DFT results

At the r²SCAN+U level, Tl2ScCrF6 in I4/mmm, #139 shows an E_form of -2.77 eV atom⁻¹.
At the r2SCAN meta-GGA level, Ca2PbIrO6 in R3 (remark: the magnetic order is undecided) shows a net magnetic moment μ of 0.00 μ_B/atom.
At the r2SCAN meta-GGA level, Fe2CoSn3 in Cmmm, #65 shows a ρ of 7.97 g/cm3, an energy above the convex hull of competing phases of 167 meV atom⁻¹, a crystal binding energy relative to isolated atoms of 3.89 eV atom⁻¹ and a density of states at the Fermi level of 0.56 per eV per atom.
According to HSE06 hybrid DFT, K4MnPd3F12 in P-1, #2 has a largest site-resolved magnetic moment of 4.20 μB and a spontaneous magnetization of 0.11 T.
According to DFT (PBE), Sr2ScTaO6 in P21/c has a net magnetic moment μ of 0.00 μ_B/atom.
According to DFT (PBE), Ta6Ni7Ga6 in P-4m2, #115 has a V/N of 15.3 A^3/atom.
According to r2SCAN meta-GGA, Cu2BeZn in Fm-3m, #225 has a ρ of 7.51 g/cm3, an energy above the convex hull of competing phases of 69 meV atom⁻¹, a crystal binding energy relative to isolated atoms of 3.31 eV atom⁻¹ and a density of states at the Fermi level of 0.24 per eV per atom.
At the r²SCAN+U level, Na7Cr2Cl11 in C2, #5 shows a theoretical energy gap of 1.80 eV.
According to r²SCAN+rVV10, Ag2In2GeS6 in Cc, #9 has a V/N of 23.0 A^3/atom.
At the PBEsol+DMFT at 600 K, paramagnetic level, NiIrPS3 in P21, #4 (double counting: following, kelvin: 600) shows a paramagnetic DFT+DMFT gap of 0.0 eV, a DMFT mass renormalization of 1.6, a γ per formula unit (DMFT) of 9.2 mJ/(mol K²), a largest long-lived local moment along one axis in paramagnetic DMFT of 0.4 μB and a largest instantaneous local magnetic moment along one axis from DMFT of 1.04 μB.
According to r2SCAN meta-GGA, VW8Os in I4/mmm has a net magnetic moment μ of 0.00 μ_B/atom.
At the PET-MAD level, the (101) surface plane of potarite (PdHg) in P4/mmm, #123 shows a transition-state energy ETS for dissociative adsorption of H2 (ML force field for both relaxation and energies) of 0.24 eV and an E_ads(dissociated H2, adjacent fragments, MLIP//MLIP) of -0.24 eV.
According to DFT (PBE), TiFeCo2 in Fm-3m, #225 has an E_form of -0.23 eV atom⁻¹.
According to DFT (PBE), ScCuGa in Pnma, #62 has an E_form of -0.52 eV atom⁻¹.
According to r2SCAN meta-GGA, Ba9Sr40Zn26 in P2/m has an E_form of -0.13 eV atom⁻¹.
At the r²SCAN+U+rVV10 level, Rb3V2Br9 in P63/mmc shows a V/N of 30.8 A^3/atom.
Experiment gives NaC2N3 (P21/c) a volume of 12.49 Å³/atom (295 K, diffraction). According to r2SCAN meta-GGA, NaC2N3 in R32, #155 has a V/N of 12.6 A^3/atom.
At the DFT-LDA level, CdCrO3(SO4) in P21, #4 shows a theoretical energy gap of 2.23 eV.
At the DFT (PBE) level, LiCaN in Pnma shows a V/N of 14.4 A^3/atom.
At the r2SCAN meta-GGA level, NaNiMn2O6 in Cmcm shows a largest site-resolved magnetic moment of 2.47 μB and a spontaneous magnetization of 0.00 T.
According to r2SCAN meta-GGA, VCr2P3 in P63/mmc has a largest site-resolved magnetic moment of 2.39 μB, a spontaneous magnetization of 0.00 T, an absolute spin polarisation at the Fermi level of 0.0 % and an energy of the lowest non-ferromagnetic order relative to the ferromagnetic state of -88 meV per magnetic atom.
At the r²SCAN+rVV10 level, KCo2ScSe4 in P-3m1, #164 shows a V/N of 23.5 A^3/atom.
At the r²SCAN+U level, MnV4O5 in R-3m shows a theoretical energy gap of 1.50 eV.
At the r2SCAN meta-GGA level, orthorhombic Ni4B3 shows a net magnetic moment μ of 0.00 μ_B/atom.